- gold dioxide in Cmcm, orthorhombic: PBEsol DOS within ~0.2 eV of E_F 0.756 states/eV per atom
- Na2LiF3 in P-3m1, +2% biaxial strain in the (0001) plane, other dimensions held: PET-OMAD-S (machine-learned potential) total energy per atom referenced to zero strain 3.237 meV/atom, average in-plane stress (tensile positive) 2.295 GPa
- rock-salt GaP in Fm-3m: PBEsol V/N 16.5 Å^3/atom; vs lab value: GaP (F-43m): volume = 20.24 Å³/atom (diffraction)
- NbTiO4 in I-4m2, tetragonal, -1.6% [110] uniaxial strain: r2SCAN calculated E_g 0.00 eV
- AlScN2 in Imma, orthorhombic: PBEsol density 4.221 g/cm^3, mean nearest-neighbour distance 2.109 Å, cell length a 6.076 Å, cell parameter along the b axis 8.553 Å, lattice parameter c 6.053 Å
- rhombohedral antimony, +1% [11-20] uniaxial strain: PBE lowest Γ-point phonon frequency excluding acoustic modes (imaginary reported as negative) 104.2 1/cm
- InSc7N8 in P2/m, monoclinic, -1.2% [001] uniaxial strain: PBE longest center-to-vertex distance in the N coordination polyhedron 2.349 Å, mean lateral strain ε_lat 0.233 %
- platinum diantimonide in Pa-3, cubic, same cell size and shape as AuSb2: PBE mean nearest-neighbour distance 2.812 Å, mean Pt-site bond distance (CN = 6) 2.812 Å
- ZnCdS2 in P3m1, trigonal: PBE+U calculated E_g 1.49 eV
- BaSrIrO4 in I4mm, +2.4% biaxial strain in the (001) plane, other dimensions held: LDA DOS within ~0.2 eV of E_F 0.582 states/eV per atom
- L12 MnNi3 in Pm-3m: MACE-MPA-0 (machine-learned potential) ΔE_f -0.13 eV/atom
- 1T-rhodium ditelluride in P-3m1, trigonal: PBEsol V/N 23.4 Å^3/atom; vs lab value: RhTe2 (Pa-3): volume = 22.27 Å³/atom (diffraction)
- MoTiN in I-4m2, tetragonal, -1% [001] uniaxial strain: PBEsol V/N 11.6 Å^3/atom
- Nb2ZrHfO8 in P2, monoclinic: MACE-MPA-0 (machine-learned potential) bulk elastic modulus 190 GPa
- VTi2HfSi4 in Pmm2, orthorhombic, pressure: 2 GPa: WC DOS within ~0.2 eV of E_F 0.549 states/eV per atom
- SbGaB2N4 in Amm2, on the lattice of AlGaB2N4: PBEsol mean nearest-neighbour distance 1.643 Å, mean Sb-site bond distance (CN = 4) 2.043 Å
- TaBiBa2O6 in Pmm2, orthorhombic: revPBE V/N 18.9 Å^3/atom
- zinc metasilicate in Ibam, orthorhombic, +2.4% [001] uniaxial strain: HSE06@PBE calculated smallest direct gap 5.369 eV
- CrFeAlSb in P21: PBE magnetic moment 0.99 μB/atom
- BiSb3Se2Te3S in Cm, monoclinic, sheared by +3.6% between the [010] and [100] axes: PBE+D3(BJ) total energy per atom referenced to zero strain 3.004 meV/atom, shear stress 0.899 GPa
- Sc5AlN6 in P31m: PBE density 3.565 g/cm^3, mean nearest-neighbour distance 2.061 Å, cell length a 6.326 Å, lattice parameter c 4.512 Å, mean Sc-site bond distance (CN = 4) 2.159 Å
- Cr3S4, 2D form: PBEsol calculated E_g 0.00 eV
- ZnHgS2 in P3m1, trigonal: LDA bulk elastic modulus 72 GPa
- MoNbS3Se in P3m1, trigonal, pressure: 0.5 GPa: r2SCAN+D3(BJ) cell length a 3.274 Å, lattice parameter c 12.34 Å, density 5.278 g/cm^3, mean nearest-neighbour distance 2.455 Å, shortest Se–X distance (X in the first shell) 2.573 Å, longest center-to-vertex distance in the Se coordination polyhedron 2.573 Å